r2SCAN+D3(BJ) gives ordered InTe0.25Se0.25S0.5 (R3m) an electron effective mass m* of 0.13 mₑ.
MS2 predicts that CaAg2Se2 (I4/mmm) has a mean atomic volume of 21.8 Å³/atom.
B1WC predicts that BiSb3Te6 (Cm) has a calculated minimum direct band gap of 0.607 eV. When BiSb3Te6 (alloy, R-3m) is measured, the band gap is 0.17 eV (FTIR absorption edge).
HISS predicts that RuRhCdSn (F-43m) has a calculated bandgap of 0.00 eV.
DFT-PBEsol predicts that Sc6InGa2S3 (C2/m) has a calculated bandgap of 0.00 eV.
DFT-r2SCAN gives W5Mo3 (Im-3m) a ρ of 15.86 g/cc, an average nearest-neighbor distance of 2.738 Å, a cell parameter a of 6.323 Å and a mean distance d_avg of the 8 nearest atoms from the W site of 2.738 Å.
PET-OMAD-S+D3(BJ) (machine-learned potential) predicts that barium aluminum tantalate (Fm-3m) (remark: without LO-TO splitting) has a highest optical phonon frequency at Γ of 791 cm^-1.
BEEF-vdW predicts that B2 RhIn (-3% biaxial strain in (001), no Poisson relaxation) has a lowest zone-center optical phonon frequency (negative if imaginary) of 188.2 cm^-1.
r2SCAN+rVV10 gives MoNiCu2 (P4mm) a mean atomic volume of 12.1 Å³/atom.
DFT-HSE06 gives NbCo5 (F-43m) (at a pressure of 6 GPa) (remark: doubtful: the run may have ended in a false, metastable or unconverged electronic or spin state) a lowest zone-center optical phonon frequency (negative if imaginary) of -355.5 cm^-1.
PBEsol+D3(BJ) predicts that KAlSeTe (I2_12_12_1) (uniaxial [010] strain of +3.6%) has a mean atomic volume of 29.8 Å³/atom.
PET-OMAD-S+D3(BJ) (machine-learned potential) predicts that InSb3STe2Se3 (Cm) has a formation energy per atom of -0.28 eV atom⁻¹.